Crystal	Space group	experiment	Theory	Result
BiNaO$_{8}$W$_{2}$	P$\bar{1}$, No. 2	BiNaO8W2 (alloy, I41/a): band gap = 3.5 eV (300 K, optical transmission)	HSE06	calculated band gap 4.58 eV
LiBO2	Cmc21	LiBO2 (P21/c): formation enthalpy = -1032.2 kJ/mol (298.15 K)	r2SCAN	ΔE$_{f}$ -2.54 eV/atom
Ce3Co2Pd2P4	Immm	-	r2SCAN	density 7.55 g/cc; energy above the convex hull of competing phases 56 meV atom⁻¹; cohesive energy per atom 5.08 eV/atom; total density of states (TDOS) at E$_{F}$ 0.78 per eV per atom
Br$_{4}$Fr$_{4}$ITl	P4mm, No. 99	-	r2SCAN+rVV10	density 6.39 g/cc; energy above the convex hull of competing phases 14 meV atom⁻¹
F$_{3}$Ta	P$\bar{6}$2m, No. 189	-	r2SCAN+rVV10	average volume per atom 13.8 Å³/atom
YScCl3	C2/m	-	HSEsol	total magnetic moment per atom 0.00 μB/atom
CFKO$_{2}$	I4$_{1}$cd, No. 110	-	HSE06	calculated band gap 7.64 eV
C$_{2}$RuSi$_{3}$	P$\bar{4}$m2, No. 115	-	r2SCAN	total magnetic moment per atom 0.00 μB/atom